Ge3S2Te4 [Fdd2, #43] by HSE06 => computed direct gap E_g^dir 1.86 eV
ZnIr2Se4 [Fd-3m] by HSE06 => computed direct gap E_g^dir 1.70 eV
Be4MgPt [F-43m, #216] by HSE06 => computed direct gap E_g^dir 1.02 eV
CaDy16HfS19Se8 [Cm, #8] by HSE06 (remark: 4f levels left out) => computed direct gap E_g^dir 1.15 eV
CaINZn [Pbca, #61] by HSE06 => computed direct gap E_g^dir 3.30 eV
O6ScV2Zr [R3, #146] by HSE06 => computed direct gap E_g^dir 1.07 eV
KLa3Lu2O12Ti2 [Pn-3, #201] by PBE0 => computed direct gap E_g^dir 5.49 eV, computed band gap with SOC 5.43 eV, mass density 6.80 g/cm3, E_compound − E_competing phases 60 meV atom⁻¹
Bi2SnTe4 [R-3m, #166] by HSE06+D3 => computed direct gap E_g^dir 0.74 eV, mass density 7.69 g/cm3, E_compound − E_competing phases 14 meV atom⁻¹; vs observed: density = 7.49 g/cm³ (trigonal, calculated from lattice parameters)
AsKLiNa [R3m, #160] by PBEsol => computed direct gap E_g^dir 0.18 eV
Li6MgN2O7U2 [C2/m, #12] by HSE06 => computed direct gap E_g^dir 3.07 eV
AsGaO4 [P21/c, #14] by HSE06 => computed direct gap E_g^dir 3.14 eV
chalcopyrite CdGeP2 [I-42d, #122] by HSE06 => computed direct gap E_g^dir 1.68 eV, computed band gap with SOC 1.67 eV, mass density 4.56 g/cm3, E_compound − E_competing phases -13 meV atom⁻¹; vs observed: band gap = 1.8 eV, band gap = 1.72 eV (chalcopyrite, 300 K, direct, undoped), density = 4.62 g/cm³ (chalcopyrite, from lattice constants)
MgSb2Te4 [R-3m, #166] by HSE06 => computed direct gap E_g^dir 0.76 eV
SZn [Pnma, #62] by HSE06 => computed direct gap E_g^dir 3.49 eV; vs observed: SZn (cubic, F-43m): band gap = 3.8 eV (single crystal)
AgInTe4Zn2 [I-42m, #121] by HSE06 => computed direct gap E_g^dir 1.53 eV
CdCl4Zn [P-42m, #111] by HSE06+D3 => computed direct gap E_g^dir 4.86 eV, mass density 3.38 g/cm3, E_compound − E_competing phases 44 meV atom⁻¹
Ge3Se2Te [P3m1, #156] by r2SCAN+rVV10 => computed direct gap E_g^dir 0.62 eV
TlPbBi2NiNb3O13 [P1] by HSE06 => computed direct gap E_g^dir 2.06 eV
CuKO2 [Pmmm, #47] by HSE06 => computed direct gap E_g^dir 2.95 eV
delafossite CuGaO2 by r2SCAN+U+rVV10 => computed direct gap E_g^dir 2.73 eV; vs observed: CuGaO2 (Pna21): optical gap = 1.47 eV (at an unstated temperature, by diffuse reflectance, on a powder)
Bi10O39Ti12 [P1, #1] by r2SCANh => computed direct gap E_g^dir 2.54 eV, mass density 6.69 g/cm3
O3-NaO2Sc by HSE06 => computed direct gap E_g^dir 6.58 eV, mass density 3.55 g/cm3, E_compound − E_competing phases -186 meV atom⁻¹
Ag3CuZnBeSi2Se7S [P1] by HSE06 => computed direct gap E_g^dir 2.26 eV
SeTe [P1, #1] by HSE06 => computed direct gap E_g^dir 1.08 eV, computed band gap with SOC 0.86 eV; vs observed: Se0.5Te0.5 (alloy, P3121): optical gap = 0.75 eV (approximate, nominal composition, optical absorption)